crystal & space group & method & remark & maximum zone-center phonon frequency (no LO-TO splitting) [1/cm] & measured \\
\hline
vanadium pentoxide & #2 & r2SCAN & without LO-TO splitting & 979 & V2O5 (layered V2O5 (PDF 41-1426), Pmmn): highest zone-centre phonon = 996 cm⁻¹ (powder, operando Raman spectroscopy) \\